First-principles data

Compound	Space group	System	Theory	Result	measured
ScInAl2N4	P4mm	-	DFT-PBE	hole effective mass mh* harmonically averaged over directions 0.559 mₑ	-
delafossite AgInO2	R-3m, no. 166	under 4 GPa	HSE06@PBE	calculated bandgap 1.6 eV	AgInO2 (3-layer polytype, R-3m) at ambient pressure: band gap = 2.05 eV (powder, diffuse reflectance)